{"compound": "tetragonal Zr8N5", "space_group": "P-4m2", "method": "r²SCAN", "theoretical band gap [eV]": 0.0}
{"compound": "hexagonal La16Al13", "space_group": "P-62m", "method": "r²SCAN", "theoretical band gap [eV]": 0.0}
{"compound": "rhombohedral Na4CdP2", "space_group": "R-3m", "method": "r²SCAN", "theoretical band gap [eV]": 1.2}
{"compound": "InAsS", "space_group": "Pnma", "method": "HSE06", "theoretical band gap [eV]": 1.6}
{"compound": "orthorhombic Sr2IrO5", "space_group": "Pna21", "method": "HSE06", "theoretical band gap [eV]": 2.1}
{"compound": "triclinic Ba3P2O6", "space_group": "P-1", "method": "HSE06", "theoretical band gap [eV]": 4.0}
{"compound": "SrCaSi", "space_group": "Pnma", "method": "r²SCAN", "theoretical band gap [eV]": 0.7}
{"compound": "YAl7N8", "space_group": "Cm", "method": "HSE06", "theoretical band gap [eV]": 4.5}
{"compound": "orthorhombic Ca2HfO4", "space_group": "Pbam", "method": "HSE06", "theoretical band gap [eV]": 5.5}
{"compound": "Ca2Hf3O8", "space_group": "C2/m", "method": "HSE06", "theoretical band gap [eV]": 5.8}
{"compound": "monoclinic ordered SiTe0.75Se0.25", "space_group": "P2/c", "method": "r2SCAN+rVV10", "theoretical band gap [eV]": 0.0}
{"compound": "rhombohedral Fe3O2(O2)3", "space_group": "R-3m", "method": "HSE06", "theoretical band gap [eV]": 0.1}
{"compound": "orthorhombic perovskite NaMgH3", "method": "HSE06", "theoretical band gap [eV]": 4.5}
{"compound": "orthorhombic SrZnO2", "space_group": "Pnma", "method": "r2SCANh", "theoretical band gap [eV]": 3.7, "expt.": "SrZnO2 (Pnma): band gap = 3.95 eV (nanostructure, optical absorption edge)"}
{"compound": "triclinic LiCaP3O9", "space_group": "P-1", "method": "HSE06", "theoretical band gap [eV]": 7.8}
{"compound": "monoclinic ordered Cd0.5Zn0.5Te0.25Se0.75", "space_group": "C2", "method": "HSE06", "theoretical band gap [eV]": 1.8}
{"compound": "monoclinic ZrSeS", "space_group": "P21/m", "method": "HSE06", "theoretical band gap [eV]": 1.3, "expt.": "ZrSeS (P-3m1): band gap = 1.46 eV (single crystal, n-type, approximate)"}
{"compound": "orthorhombic ZnSb2O5", "space_group": "Pbca", "method": "HSE06", "theoretical band gap [eV]": 2.5}
{"compound": "monoclinic Sc3CO2", "space_group": "C2/m", "method": "r²SCAN", "theoretical band gap [eV]": 0.0}
{"compound": "Sn3S4", "space_group": "C2/m", "method": "r2SCAN+rVV10", "theoretical band gap [eV]": 0.5}
{"compound": "monoclinic KMn3O6", "space_group": "C2/m", "method": "r2SCAN+U", "theoretical band gap [eV]": 1.3}
{"compound": "tetragonal CuAl3P2Se2", "space_group": "P-4m2", "method": "HSE06", "theoretical band gap [eV]": 1.9}
{"compound": "hexagonal CaAgAs", "space_group": "P-62m", "method": "HSE06 with spin-orbit coupling", "theoretical band gap [eV]": 0.1}
{"compound": "tetragonal Hg3BeS4", "space_group": "I-42m", "method": "HSE06", "theoretical band gap [eV]": 1.4}
{"compound": "monoclinic Y4Ga2O9", "space_group": "P21/c", "method": "HSE06", "theoretical band gap [eV]": 5.3}
{"compound": "monoclinic ordered AgGaSe0.5S1.5", "space_group": "C2", "method": "HSE06", "theoretical band gap [eV]": 2.0}
{"compound": "rhombohedral NaSr3RuO6", "space_group": "R-3c", "method": "HSE06", "theoretical band gap [eV]": 2.9}
{"compound": "rhombohedral Ag3BiTe3", "space_group": "R-3", "method": "HSE06", "theoretical band gap [eV]": 1.3}
{"compound": "LaAs2", "space_group": "P21/c", "method": "HSE06", "theoretical band gap [eV]": 0.4}
{"compound": "zinc-blende AlP", "method": "r2SCAN+rVV10", "theoretical band gap [eV]": 1.9, "expt.": "band gap = 2.4 eV (zincblende, indirect)"}
{"compound": "monoclinic Sr2FeAl3O8", "space_group": "P21", "method": "HSE06", "theoretical band gap [eV]": 4.8}
{"compound": "Mg3ZnS4", "space_group": "P-43m", "method": "HSE06", "theoretical band gap [eV]": 4.1}